At the DFT-PBE level, orthorhombic cadmium stannate shows a cell volume per atom of 13.3 A^3/atom. Measurements on Cd2SnO4 (Pbam) find a volume of 12.51 Å³/atom (diffraction).
According to PET-OMat-S (machine-learned potential), FeSi-type cobalt monosilicide has a cell volume per atom of 10.9 A^3/atom.
According to PBE+D3(BJ), monoclinic Sc$_{3}$BiSeTe$_{5}$ [Cm] has a cell volume per atom of 28.2 A^3/atom.
At the DFT-PBEsol level, trigonal Sn$_{6}$CuAu$_{5}$ [P$\bar{3}$m1] shows a cell volume per atom of 21.8 A^3/atom.
According to PBE+D3(BJ), monoclinic ZrHf$_{3}$Te$_{5}$Se$_{3}$ [Cm] has a cell volume per atom of 27.3 A^3/atom.
At the PET-MAD-S 1.6 (machine-learned potential) level, trigonal Ge$_{2}$Sn [P$\bar{3}$m1] shows a cell volume per atom of 27.1 A^3/atom.
At the r2SCAN+D3(BJ) level, monoclinic VTiW$_{2}$S$_{5}$Te$_{3}$ [Cm] shows a cell volume per atom of 20.7 A^3/atom.
According to MACE-MPA-0 (machine-learned potential), trigonal SnSi$_{2}$CGe$_{2}$ [P3m1] has a cell volume per atom of 19.9 A^3/atom.